| formula | space group | system | theory | remark | result | lab value |
|---|---|---|---|---|---|---|
| Sn3As4 | P63/m | - | LAK | - | near-Fermi-level density of states (DOS, window half-width ≈ 0.4 eV) 0.249 states/eV per atom | - |
| Ba2LaCu3O7 | Pmmm | -0.8% biaxial strain in the (001) plane | r²SCAN | doubtful | near-Fermi-level density of states (DOS, window half-width ≈ 0.4 eV) 0.266 states/eV per atom | - |
| TaNbAl6 | C2 | - | GGA-PBE | - | near-Fermi-level density of states (DOS, window half-width ≈ 0.4 eV) 0.161 states/eV per atom | - |
| Ti₄HfSe₁₀ | P3̄m1 | +1.5% uniaxial strain along [1-100] | LDA (VWN) | - | near-Fermi-level density of states (DOS, window half-width ≈ 0.4 eV) 0.314 states/eV per atom | - |
| NbTaC₂ | P1̄ | - | GGA-PBEsol | - | near-Fermi-level density of states (DOS, window half-width ≈ 0.4 eV) 0.337 states/eV per atom | - |
| Ru3Fe3S8 | R-3m | - | revPBE | - | near-Fermi-level density of states (DOS, window half-width ≈ 0.4 eV) 0.997 states/eV per atom; degree of spin polarisation around EF -19.72 %; maximum spin magnetic moment on a single atom 1.971 Bohr magnetons | - |
| Al₅Cu | R3̄c | on the lattice of MoAl5 | r2SCAN+rVV10 | - | near-Fermi-level density of states (DOS, window half-width ≈ 0.4 eV) 0.395 states/eV per atom | - |
| NbTa2ReS8 | P3m1 | - | rev-vdW-DF2 | - | near-Fermi-level density of states (DOS, window half-width ≈ 0.4 eV) 0.629 states/eV per atom | - |
| PdS₂ | Pbca | - | r2SCAN+rVV10 | - | near-Fermi-level density of states (DOS, window half-width ≈ 0.4 eV) 0.187 states/eV per atom | - |
| IrPt2Ni5Si8 | Pm | -2.4% biaxial strain in the (001) plane | DFT-LDA | - | near-Fermi-level density of states (DOS, window half-width ≈ 0.4 eV) 0.260 states/eV per atom | - |
| Ti₃NbO₈ | C222 | -1% biaxial strain in the (001) plane | GGA-PBE | doubtful | near-Fermi-level density of states (DOS, window half-width ≈ 0.4 eV) 0.343 states/eV per atom; degree of spin polarisation around EF 18.46 % | - |
| Ni₂Co₃Si₁₀ | R3̄m | -3% uniaxial strain along [1-100] | optB88-vdW | - | near-Fermi-level density of states (DOS, window half-width ≈ 0.4 eV) 0.235 states/eV per atom | - |
| NbSi₂C₃ | P3m1 | on the lattice of TiSi2C3 | GGA-PBEsol | doubtful: the average over energy may be far from the value at the Fermi level itself, and can even change the other way | near-Fermi-level density of states (DOS, window half-width ≈ 0.4 eV) 0.273 states/eV per atom | - |
| WRu₃O₈ | R3̄ | +0.8% biaxial strain in the (0001) plane | GGA-PBEsol | - | near-Fermi-level density of states (DOS, window half-width ≈ 0.4 eV) 0.631 states/eV per atom; E_strain 1.728 meV atom⁻¹; mean in-plane stress (negative in compression) 3.763 GPa | - |
| ZrTiMo4N6 | P-3m1 | +2.25% biaxial strain in the (0001) plane | DFT-LDA | - | near-Fermi-level density of states (DOS, window half-width ≈ 0.4 eV) 0.399 states/eV per atom | - |
| Si₈CGe₇ | Amm2 | +2% uniaxial strain along [100] | GGA-PBEsol | - | near-Fermi-level density of states (DOS, window half-width ≈ 0.4 eV) 0.087 states/eV per atom; E_strain 3.055 meV atom⁻¹; uniaxial stress (tension positive) 2.548 GPa | - |
| BiAsPI | P3m1 | on the lattice of BiSbPI | PBE+D3(BJ) | - | near-Fermi-level density of states (DOS, window half-width ≈ 0.4 eV) 0.425 states/eV per atom | - |
| Mo₂WTiSe₆Te₂ | Cm | +1% biaxial strain in the (100) plane, other dimensions held | optB88-vdW | - | near-Fermi-level density of states (DOS, window half-width ≈ 0.4 eV) 0.348 states/eV per atom | - |
| NbZrN₂ | P1̄ | - | GGA-PBEsol | - | near-Fermi-level density of states (DOS, window half-width ≈ 0.4 eV) 0.350 states/eV per atom; energy relative to the Pmma ordering -23.19 meV atom⁻¹ | - |
| Bi₂Hg | Fmmm | - | GGA-PBEsol | - | near-Fermi-level density of states (DOS, window half-width ≈ 0.4 eV) 0.419 states/eV per atom | - |
| Nb₂TiN₃ | C2/m | +0.5% biaxial strain in the (001) plane | GGA-PBEsol | - | near-Fermi-level density of states (DOS, window half-width ≈ 0.4 eV) 0.441 states/eV per atom; E_strain 0.912 meV atom⁻¹; mean in-plane stress (negative in compression) 2.817 GPa | - |
| CdI2-type FeI₂ | - | - | r2SCAN+rVV10 | - | near-Fermi-level density of states (DOS, window half-width ≈ 0.4 eV) 0.754 states/eV per atom; maximum spin magnetic moment on a single atom 3.506 Bohr magnetons | ordered moment = 3.7 μB (for Fe) |
| Ge₃Si₅C₄ | Pm | at 5 GPa | GGA-PBEsol | - | near-Fermi-level density of states (DOS, window half-width ≈ 0.4 eV) 0.178 states/eV per atom | - |
| MgGeFe4O8 | F-43m | no spin | r²SCAN | - | near-Fermi-level density of states (DOS, window half-width ≈ 0.4 eV) 1.104 states/eV per atom | - |
| TiCrCuTe₄ | Ima2 | - | r²SCAN | - | near-Fermi-level density of states (DOS, window half-width ≈ 0.4 eV) 0.287 states/eV per atom; degree of spin polarisation around EF 31.77 %; maximum spin magnetic moment on a single atom 3.172 Bohr magnetons | - |
| TaNbCo3Ga | P-6m2 | -0.8% uniaxial strain along [0001] | r²SCAN | - | near-Fermi-level density of states (DOS, window half-width ≈ 0.4 eV) 1.173 states/eV per atom | - |
| Mo₃C | Pnma | - | WC | - | near-Fermi-level density of states (DOS, window half-width ≈ 0.4 eV) 0.599 states/eV per atom | - |
| Pb₆C₅Ge | P3m1 | - | DFT-LDA | - | near-Fermi-level density of states (DOS, window half-width ≈ 0.4 eV) 0.196 states/eV per atom | - |
| NbTa₂C₃ | C2/m | Immm order | r2SCAN+rVV10 | - | near-Fermi-level density of states (DOS, window half-width ≈ 0.4 eV) 0.316 states/eV per atom | - |
| Ti₁₁MgSi₈ | P4/m | -1.6% biaxial strain in the (001) plane | DFT-LDA | - | near-Fermi-level density of states (DOS, window half-width ≈ 0.4 eV) 0.748 states/eV per atom | - |
| W₂CsS₆ | Fd3̄m | - | GGA-PBE | - | near-Fermi-level density of states (DOS, window half-width ≈ 0.4 eV) 0.480 states/eV per atom | - |
| W₅GeSi₂ | Ima2 | - | vdW-DF2 | doubtful: the average over energy may be far from the value at the Fermi level itself, and can even change the other way | near-Fermi-level density of states (DOS, window half-width ≈ 0.4 eV) 0.570 states/eV per atom | - |